Formula  Space group  Case  Method  Result  measured
MoW3  Immm  +1% biaxial strain in the (010) plane  HSE06  density of states within about 0.2 eV of the Fermi level 0.344 states/eV per atom; mean Fermi velocity 8.476 10⁵ m/s; energy relative to the unstrained cell 5.440 meV/atom; mean in-plane stress, positive in tension 5.559 GPa  -
hexagonal NbSi2  -  -  WC  volume 14.5 Å³ per atom  volume = 14.60 Å³/atom (diffraction)
Sr4O3  P-43m  -  evGW0@r2SCAN  calculated band gap 0.98 eV  -
Sc2InGa3N6  Pm, monoclinic  -  HSE06  energy of formation -0.63 eV per atom  -